Computed values

RbCsSiSe3 (space group C2/m), temperature: 300 | Boltzmann equation in PET-MAD, on a structure that the potential relaxed and DFT didn't | proportion of lattice thermal conductivity due to interband phonon tunnelling at room temperature (Boltzmann transport, machine-learned interatomic potential): 24 % | τ_4ph⁻¹/τ_tot⁻¹ for heat-carrying phonons at room temperature (machine-learned potential, Boltzmann equation): 17 % | thermal-conductivity-weighted median phonon mean free path at room temperature from the BTE with a machine-learning interatomic potential: 7.6 nm
YCuCl4 (space group I41/a) | r²SCAN+D4 | crystal density: 3.73 g/cm3
NaAgAl (space group Cmcm) | r2SCAN | transport spin polarization (negative if minority spins dominate): 0.0 %
SbSeBr (space group Pnma) | r²SCAN+D4 | crystal density: 5.29 g/cm3 | signed distance to the hull of all other phases (positive above): -34 meV/atom [observed: density 5.57 g/cm³ (298 K, X-ray)]
rock salt LaSb | PBEsol, fully quasi-harmonic | direction-averaged CLTE (PBEsol, full QHA, T = 300 K): 10.3 ppm/°C
BiSbO3 (space group F-43m) | r²SCAN+rVV10 (remark: without LO-TO splitting) | ω_max(Γ): 690 cm-1
chalcopyrite GaAgSe2 | r²SCAN+rVV10 | maximum eigenvalue of the hole effective-mass tensor: 0.84 m_0 | energy separation between the highest and second-highest valence bands at the VBM k-point: 0.27 eV | smallest splitting between the lowest and next conduction bands near the conduction band minimum: 1.76 eV | closest approach in energy of the top valence band to the next lower band around the VBM: 0.20 eV
SbSiTe3 (space group R-3) | HSE06 | theoretical smallest direct gap: 0.92 eV [observed: band gap 0.6 eV (powder, optical absorption edge)]
MoNbBa2O6 (space group Fm-3m), non-spin-polarized | r2SCAN | crystal density: 6.89 g/cm3 | cohesive energy: 6.19 eV per atom | total density of states (TDOS) at EF: 0.391 per eV per atom
YGeSbO6 (space group Cm) | a calculation of effective masses (r²SCAN on HSE06's structure, without spin-orbit coupling) | average hole effective mass: 3.12 m_0 | conduction-band density of states effective mass: 0.42 m_0 | m*e along the lightest axis: 0.36 m_0 | m*e along the heaviest axis: 0.51 m_0 | energy of the next band above the CBM at the same k-point, relative to the CBM: 2.37 eV | density of states effective mass of holes mdh: 6.40 m_0
K3Sb7 (space group R3m) | r²SCAN+rVV10 | magnetization M: 0.00 μ_B/atom
SrHgSbH (space group P-3m1) | PBEsol | E_f: -0.51 eV per atom
Zr3Sc2S7 (space group P-1) | r2SCAN | E_f: -1.97 eV per atom
HgCaOBr2 (space group C2/m) | r2SCAN | volume per atom: 24.2 Å³ per atom
ThNBr (space group P4/nmm) | r²SCAN+rVV10 | E_f: -2.27 eV per atom
Y3SbTeSe2 (space group P4/mmm) | r²SCAN+rVV10 | volume per atom: 30.1 Å³ per atom
Pt2IrTh (space group P4/mmm) | r2SCAN | E_f: -0.94 eV per atom
Li3Ge2Cl7 (space group P-1) | HSE06 | theoretical E_gap: 3.95 eV
In2BeSe4 (space group I-42m) | r2SCAN | εs: 10.2
GeTe (space group P63mc) | r²SCAN+rVV10 | crystal density: 4.45 g/cm3 | signed distance to the hull of all other phases (positive above): 156 meV/atom | cohesive energy: 3.20 eV per atom [observed: GeTe (R3m): cohesive energy 589 kJ/mol (heats of formation); GeTe (rhombohedral, low-temperature, R3m): density 6.2 g/cm³ (experimental density)]
GaAgTl2F6 (space group Fm-3m) | r2SCAN | E_f: -2.23 eV per atom
Y2ON (space group R-3m) | linear response in r²SCAN | electron-phonon coupling strength: 0.43
VNbAs (space group P-62m) | r²SCAN, from the Fermi surface | average plasma frequency: 1.86 eV
NiLuBC (space group P4/nmm) | r2SCAN | transport spin polarization (negative if minority spins dominate): 0.0 %
Mo6KS8 (space group R-3) | r2SCAN | E_f: -0.90 eV per atom
inverse perovskite BaLiH3 | r²SCAN, with polar phonons by Feynman's polaron | large-polaron mass m_pol (electrons): 0.513 m_0 | large-polaron mass m_pol (holes): 0.510 m_0
Li2Pd (space group P-3m1), no spin | r2SCAN | volume per atom: 13.9 Å³ per atom [observed: Li2Pd (P6/mmm): volume 14.09 Å³/atom (diffraction)]
antiperovskite SnSc3C | phonons alone in r²SCAN, at 300 K | electron λ_mfp(300 K): 8.0 nm
Cu3Sc2LiP4 (space group P3m1) | r²SCAN+rVV10 | magnetization M: 0.00 μ_B/atom
CrNi2LiO4 (space group Cmmm) | a learned potential, quasi-harmonic to first order, on a structure that the potential relaxed and DFT didn't | axial thermal expansivity (1/c)(dc/dT) at room temperature from an ML potential: 9.3 ppm/°C
AcKO2 (space group P63/mmc) | r2SCAN | electronic contribution to the dielectric constant: 3.36 | lowest optical phonon frequency: 25 cm-1 | ω_max(Γ) with LO–TO splitting: 460 cm-1 | vibrational frequency of potassium moving in phase with its own copies: 118 cm-1
UCa3N4 (space group Cmmm) | r²SCAN+rVV10 | magnetization M: 0.00 μ_B/atom